First-principles data

CsZnAmTe₃ (Cmcm, no. 63) | r2SCAN+rVV10 | largest on-site spin moment (sphere-integrated): 6.22 Bohr magnetons | energy change from the most favourable altermagnetic order to the most favourable competing order: -32 meV per magnetic atom
RaPtCm₂O₅ (P4/mbm, no. 127) | DFT-r2SCAN | largest on-site spin moment (sphere-integrated): 6.34 Bohr magnetons | energy change from the most favourable altermagnetic order to the most favourable competing order: -0.4 meV per magnetic atom
Fr₂CoSiO₄ (Cmc2₁, no. 36) | r2SCAN+U | largest on-site spin moment (sphere-integrated): 2.47 Bohr magnetons | energy change from the most favourable altermagnetic order to the most favourable competing order: -0.6 meV per magnetic atom
Rb₂VTeSe₂ (C2/m, no. 12) | r2SCAN+rVV10 | largest on-site spin moment (sphere-integrated): 0.50 Bohr magnetons
Cu₂MnGeTe₂S₂ (Fmm2, no. 42) | DFT-r2SCAN | largest on-site spin moment (sphere-integrated): 4.16 Bohr magnetons
Cr₂VTe₆ (C2/m, no. 12) | r2SCAN+rVV10 | largest on-site spin moment (sphere-integrated): 2.99 Bohr magnetons
Tl₄VBr₇ (C2/m, no. 12) | r2SCAN+U+rVV10 | largest on-site spin moment (sphere-integrated): 1.87 Bohr magnetons
YbCrF₅ (C2/c, no. 15) | r2SCAN+U | largest on-site spin moment (sphere-integrated): 2.75 Bohr magnetons | energy change from the most favourable altermagnetic order to the most favourable competing order: -122 meV per magnetic atom
GdFeO3 (Pnma) | r2SCAN+U | largest on-site spin moment (sphere-integrated): 6.85 Bohr magnetons | average spin splitting within 1 eV below the valence band maximum: 0.014 eV | average spin splitting in the lowest 1 eV of unoccupied states: 0.006 eV | energy change from the most favourable altermagnetic order to the most favourable competing order: 0.4 meV per magnetic atom
Li₂Y₂US₆ (C2/m, no. 12) | DFT-r2SCAN | largest on-site spin moment (sphere-integrated): 1.89 Bohr magnetons
LaCo4Ga6 (P-6m2) | DFT-r2SCAN | largest on-site spin moment (sphere-integrated): 1.44 Bohr magnetons
LaMnAlGe₂ (I4̄m2, no. 119) | DFT-r2SCAN | largest on-site spin moment (sphere-integrated): 3.70 Bohr magnetons
SrMnCoAs2 (I-4m2) | DFT-r2SCAN | largest on-site spin moment (sphere-integrated): 3.61 Bohr magnetons
MnSe₃O₉ (Cc, no. 9) | r2SCAN+U | largest on-site spin moment (sphere-integrated): 4.24 Bohr magnetons | energy change from the most favourable altermagnetic order to the most favourable competing order: -0.3 meV per magnetic atom
Ag2ZnAuF6 (P-1) | DFT-r2SCAN | largest on-site spin moment (sphere-integrated): 0.52 Bohr magnetons
FeCoIr6 (P4/mmm) | DFT-r2SCAN | largest on-site spin moment (sphere-integrated): 3.24 Bohr magnetons
Cm₅Re₂O₁₂ (C2/m, no. 12) | DFT-r2SCAN | largest on-site spin moment (sphere-integrated): 6.36 Bohr magnetons
FeCuSb₂ (P3̄m1, no. 164) | DFT-r2SCAN | largest on-site spin moment (sphere-integrated): 2.59 Bohr magnetons
epsilon-tricobalt nitride | DFT-r2SCAN | largest on-site spin moment (sphere-integrated): 1.35 Bohr magnetons | energy change from the most favourable altermagnetic order to the most favourable competing order: -34 meV per magnetic atom
FeTaTe₄ (C2/m, no. 12) | r2SCAN+rVV10 | largest on-site spin moment (sphere-integrated): 1.83 Bohr magnetons
Mn₂CoRh₉ (P4/mmm, no. 123) | DFT-r2SCAN | largest on-site spin moment (sphere-integrated): 3.71 Bohr magnetons
rutile iron(II) fluoride (P4₂/mnm, no. 136) | r2SCAN+U | largest on-site spin moment (sphere-integrated): 3.45 Bohr magnetons | average spin splitting within 1 eV below the valence band maximum: 0.014 eV | average spin splitting in the lowest 1 eV of unoccupied states: 0.020 eV | energy change from the most favourable altermagnetic order to the most favourable competing order: 8.9 meV per magnetic atom [measured: ordered moment 3.93 μB (rutile, single crystal, for Fe, high-energy nonresonant magnetic x-ray diffraction)]
CuMnPtS₄ (Imma, no. 74) | DFT-r2SCAN | largest on-site spin moment (sphere-integrated): 3.66 Bohr magnetons | average spin splitting within 1 eV below the valence band maximum: 0.038 eV | average spin splitting in the lowest 1 eV of unoccupied states: 0.056 eV | energy change from the most favourable altermagnetic order to the most favourable competing order: 20 meV per magnetic atom
Ag2ReBr6 (R-3) | r2SCAN+rVV10 | largest on-site spin moment (sphere-integrated): 1.93 Bohr magnetons